Simulation summary

MACE-MPA-0 (machine-learned potential) run on Au5Sn in No. 155, +2% [11-20] uniaxial strain finished: mean atomic volume = 19 Å³/atom [expt.: unstrained Au5Sn (R32): volume 17.88 Å³/atom (diffraction)]
r²SCAN run on Li2InMg in No. 225, at a pressure of 2 GPa finished: average DOS within approximately ±0.2 eV of the Fermi level = 0.264 states/eV per atom
PW91 run on VReSe2S2, two-dimensional crystal, uniaxial strain of +0.5% in the sheet plane, transverse to the shortest primitive vector finished: calculated direct band gap = 1.189 eV
GFN1-xTB (tight binding) run on TaW3Se8 in No. 25 finished: bulk elastic modulus = 56 GPa